compound & symmetry & system & functional & remark & result & experimental value \\
\hline
MoB4 & Immm & - & DFT-PBE & - & a-axis length 2.961 Å; cell parameter along the b axis 4.979 Å; c lattice constant 5.775 Å & - \\
Sn3Ge3N8 & P-6 & Si substituting for N (next to 2 Ge and 1 Sn), 6.25% Si & DFT-PBE & - & a-axis length 8.659 Å; c lattice constant 3.355 Å; mean dopant-site bond length (CN = 3) 2.376 Å; ΔV/V (per-atom volumes) 5.196 % & - \\
Ti$_5$Ge$_3$ & P6$_3$/mcm, hexagonal & - & DFT-PBE & - & a-axis length 7.584 Å; c lattice constant 5.215 Å & a = 7.537, c = 5.223 Å (Mn5Si3 type, X-ray diffraction) \\
Zr$_4$Hf$_2$C$_3$N$_3$ & C2/m, monoclinic & - & DFT-PBE & - & a-axis length 10.37 Å; cell parameter along the b axis 4.629 Å; c lattice constant 6.563 Å; ρ 8.889 g/cm^3; average distance from each atom to its closest neighbor 2.289 Å; ∠(a, c) of the conventional cell 108.4 ° & - \\
ZnCdMg$_2$O$_4$ & Pm, monoclinic & - & DFT-PBE & - & a-axis length 5.398 Å; cell parameter along the b axis 3.360 Å; c lattice constant 5.893 Å & - \\
Cu$_5$Ca & P6/mmm, hexagonal & - & DFT-r2SCAN & - & a-axis length 5.068 Å; c lattice constant 3.993 Å; ρ 6.689 g/cm^3; average distance from each atom to its closest neighbor 2.550 Å; mean interatomic distance between copper and its 6 nearest neighbouring atoms 2.487 Å & a = 5.1, c = 4.1 Å (Cu5Ca type) \\
ordered WSe$_{1.5}$Te$_{0.5}$ & P3m1, trigonal & tellurium-site iodine (ITe), site fraction 1/4 & PBE+D3(BJ) & - & a-axis length 3.324 Å; c lattice constant 13.04 Å; mean dopant-site bond length (CN = 3) 2.757 Å; ΔV/V (per-atom volumes) -0.377 % & - \\
InBNP & P3m1, trigonal & - & DFT-PBEsol & - & a-axis length 3.340 Å; c lattice constant 5.677 Å & - \\
ZnPt$_2$La & P6$_3$/mmc, hexagonal & - & DFT-PBEsol & - & a-axis length 5.549 Å; c lattice constant 16.56 Å & - \\
Sn$_2$S$_2$SeTe & P3m1, trigonal & tellurium-site antimony (SbTe), ε$_{biaxial}$ = +1%, strain plane (0001) in the ordered-cell basis, doping level 1/4 & PBE+D3(BJ) & - & a-axis length 3.837 Å; c lattice constant 11.92 Å; mean dopant-site bond length (CN = 3) 3.024 Å; ΔV/V (per-atom volumes) -0.113 % & - \\
VCrAs2 & Pmc21, No. 26 & P(As) defect (next to 2 As, 2 Cr and 4 V), with 12.5% phosphorus & DFT-r2SCAN & - & a-axis length 3.295 Å; cell parameter along the b axis 6.133 Å; c lattice constant 5.663 Å; mean dopant-site bond length (CN = 8) 2.529 Å; ΔV/V (per-atom volumes) -1.477 % & - \\
VCo2NiSi2 & P21/m & - & DFT-PBEsol & - & a-axis length 5.530 Å; cell parameter along the b axis 3.540 Å; c lattice constant 6.866 Å; ρ 7.008 g/cm^3; average distance from each atom to its closest neighbor 2.286 Å; ∠(a, c) of the conventional cell 90.13 ° & - \\
pyrite-type ZnSe2 & Pa-3 & - & DFT-PBEsol & - & a-axis length 6.237 Å & a = 6.293 Å \\
Al$_2$GaScN$_4$ & Pm, monoclinic & - & DFT-r2SCAN & - & a-axis length 5.152 Å; cell parameter along the b axis 3.220 Å; c lattice constant 5.597 Å & - \\
orthorhombic PbF$_2$ & - & lead-site gallium (GaPb), site fraction 1/8 & DFT-PBEsol & doubtful & a-axis length 6.362 Å & - \\
W3MoSSe7 & P3m1 & Bi substituting for W (site 3 of 3), 1 in 9 & PBE+D3(BJ) & - & a-axis length 3.326 Å; c lattice constant 25.27 Å; mean dopant-site bond length (CN = 6) 2.803 Å; ΔV/V (per-atom volumes) 3.404 % & - \\